## Zr2Ge (I4/mcm, #140)
r2SCAN+SOC results
E_f: -0.82 eV/atom

## Ti2Bi5Se12 (C2/m)
r2SCAN+rVV10 results
E_f: -0.59 eV/atom

## Sn2AsS (R-3m, #166)
hybrid DFT (HSE06) results
remark: doubtful: it includes the strain energy of another functional's geometry
E_f: -0.13 eV/atom

## BaCoNiP2 (I-4m2, #119)
hybrid DFT (HSE06) results
E_f: -0.79 eV/atom

## AuCu5In2 (I4/mmm, #139)
DFT (r2SCAN) results
E_f: 0.00 eV/atom

## FrRbCuAgTe2 (C2/m, #12)
SCAN+rVV10 results
remark: doubtful: it includes the strain energy of another functional's geometry
E_f: -0.65 eV/atom

## La4Te3SeS2 (Pm, #6)
DFT (LDA) results
remark: doubtful: it includes the strain energy of another functional's geometry
E_f: -1.65 eV/atom

## SrPbO3 (C2/m)
hybrid DFT (HSE06) results
E_f: -1.65 eV/atom
lab value: SrPbO3 (Pnma): formation enthalpy -949.4 kJ/mol (powder, 298.15 K, isoperibol solution calorimetry in 6M HCl)